DFT results

When CaWN2 (space group No. 194) is calculated with DFT-r2SCAN, the mass density is 9.32 g cm⁻³ and the cohesive energy per atom is 6.00 eV atom⁻¹.
When CuCrZrSe4 (space group No. 8) is calculated with r2SCAN+rVV10, the calculated smallest direct band-gap energy Eg,dir is 0.45 eV.
We ran r2SCAN+U on Ac2CoAl2O7 (space group P-421m) and found that its mass density is 6.37 g cm⁻³ and its energy above the convex hull of competing phases is 54 meV per atom.
When BaHAt (space group No. 129) is calculated with G0W0 with spin-orbit coupling, the calculated band gap is 3.83 eV.
When NaScP2Se6 (space group No. 163) is calculated with DFT-r2SCAN, the cell volume per atom is 26.6 A^3/atom.
We ran DFT-r2SCAN on LiLuZnWO6 (space group R3) and found that its total magnetic moment per atom is 0.00 Bohr magnetons per atom.
We ran DFT-PBE on LiThTl (space group P63/mmc) and found that its total magnetic moment per atom is 0.00 Bohr magnetons per atom.
When OsSbP (space group No. 14) is calculated with DFT-HSE06, the calculated smallest direct band-gap energy Eg,dir is 1.23 eV.
When cesium metatantalate (space group No. 12) is calculated with DFT-r2SCAN, the elastic shear modulus is 27 GPa and the tensile modulus is 71 GPa.
We ran optB86b-vdW on AgOCN (space group P21/m) and found that its cell volume per atom is 15.0 A^3/atom. Measurements on it find a volume of 14.89 Å³/atom (diffraction).
We ran DFT-r2SCAN on FePdF5 (space group No. 2) and found that its max. atomic moment is 3.88 Bohr magnetons, its saturation magnetization is 0.39 T and its energy advantage of parallel spin alignment over the best alternative arrangement is 18.5 meV per magnetic atom.
When CsFeMo2O8 (space group No. 12) is calculated with a learned potential, harmonic, on a structure that the potential relaxed and DFT didn't, the wavenumber of the lowest-lying q = 0 optical phonon computed with an ML potential (negative for an unstable mode) is 48 cm⁻¹, the MLIP highest zone-center phonon frequency without the non-analytical correction is 961 cm⁻¹, the lowest phonon frequency at cell-doubling wavevectors from a machine-learning potential (negative if imaginary) is -5 cm⁻¹ and the phonon ω_max (MLIP) is 979 cm⁻¹.
We ran DFT-r2SCAN on Hf5TaGa4 (space group No. 83) and found that its cell volume per atom is 18.6 A^3/atom.
When Mn8CoGa (space group No. 31) is calculated with DFT-r2SCAN, the mass density is 6.70 g cm⁻³, the cohesive energy per atom is 3.42 eV atom⁻¹ and the DOS at the Fermi level is 0.60 per eV per atom.
We ran r2SCAN+U on BeFeF5 (space group No. 15) and found that its mass density is 3.17 g cm⁻³.
When Zr6Fe14Co8Zn (space group Fm-3m) is calculated with DFT-r2SCAN, the max. atomic moment is 2.85 Bohr magnetons, the saturation magnetization is 1.29 T, the abs((N_↑ − N_↓)/(N_↑ + N_↓)) at EF is 36 % and the energy advantage of parallel spin alignment over the best alternative arrangement is 92 meV per magnetic atom.
When AlF3 (space group P42/mnm) is calculated with DFT-PBEsol, the calculated band gap is 7.59 eV. Measurements on AlF3 (R-3c) find a band gap of 11.0 eV (approximate value).
When Ti2TcSi (space group No. 225) is calculated with DFT-r2SCAN, the cell volume per atom is 14.5 A^3/atom.
When sodium hafnate (space group No. 193) is calculated with DFT-PBE, the cell volume per atom is 13.3 A^3/atom.
We ran DFT-PBE on CsLi4Cl5 (space group No. 10) and found that its mass density is 2.58 g cm⁻³, its energy above the convex hull of competing phases is 89 meV per atom and its cohesive energy per atom is 3.25 eV atom⁻¹.
We ran DFT-PBE on CrTi3N4 (space group Pm-3m) and found that its total magnetic moment per atom is 0.28 Bohr magnetons per atom.
When HfZrCo4 (space group No. 216) (compare: unasked) is calculated with DFT (LDA), the LDA equilibrium volume is 12.64 A^3/atom, the E_form calculated within the LDA is -0.433 eV atom⁻¹ and the highest LDA on-site magnetic moment is 0.00 Bohr magnetons.
When La2Rh2Cl (space group No. 187) is calculated with r2SCAN+rVV10, the total magnetic moment per atom is 0.00 Bohr magnetons per atom.
When TcRhGeAs (space group No. 11) is calculated with DFT-r2SCAN, the total magnetic moment per atom is 0.00 Bohr magnetons per atom.
When YBi2O4Cl (space group No. 123) is calculated with DFT-HSE06, the calculated smallest direct band-gap energy Eg,dir is 2.79 eV.
We ran DFT-r2SCAN on BeSiC (space group No. 63) and found that its heat of formation is 0.04 eV atom⁻¹.
When barium disulfide (space group No. 15) is calculated with r2SCAN+rVV10, Reuss's bound at 300 K, the r2SCAN Reuss-averaged bulk modulus at 300 K is 38 GPa.
When ThZr2Te6 (space group No. 148) is calculated with r2SCAN+rVV10, the cell volume per atom is 34.0 A^3/atom.
When MnFeCrTcO6 (space group No. 146) is calculated with r2SCAN+U, the heat of formation is -1.94 eV atom⁻¹.
When greigite (triiron tetrasulfide) (space group No. 227) is calculated with DFT-r2SCAN, the total magnetic moment per atom is 0.57 Bohr magnetons per atom. Experiment gives Fe3S4 (Fd-3m) a saturation moment per atom of 0.4843 μB (powder, 10 K, magnetometry).
When RbCdSb (space group No. 194) is calculated with HSEsol, the total magnetic moment per atom is 0.00 Bohr magnetons per atom.
We ran r2SCAN+U on Nd2FeAlO6 (space group No. 14) and found that its cell volume per atom is 11.3 A^3/atom.